Computed values

With MS2, we obtain for β-gallium oxide [C2/m] a lattice constant a of 12.277 Å, a lattice constant b of 3.049 Å, a lattice constant c of 5.820 Å and a cell angle β of 103.76 degrees. Experiment gives it a = 4.982, c = 13.433 Å (298 K, on the paper's own axes).
Calculations on Lu5Ge3 [P6_3/mcm] with DFT-PBEsol yield a lattice constant a of 8.184 Å and a lattice constant c of 6.107 Å. When Lu5Ge3 (P63/mcm) is measured, a = 8.24, c = 6.17 Å (hexagonal).
With optB86b-vdW, we obtain for NaCrSi2O6 [C2/c] a lattice constant a of 9.629 Å, a lattice constant b of 8.711 Å, a lattice constant c of 5.280 Å and a cell angle β of 107.23 degrees. In experiments on NaCrSi2O6 (C2/c), a = 9.579, b = 8.722, c = 5.267 Å (single crystal, 297 K, single-crystal X-ray diffraction, on the paper's own axes).
Calculations on lithium metasilicate [Cmc2_1] with PBE+D3 yield a lattice constant a of 9.327 Å, a lattice constant b of 5.349 Å and a lattice constant c of 4.667 Å. Experimentally, it has a = 9.36, b = 5.395, c = 4.675 Å (diffraction, on the paper's own axes).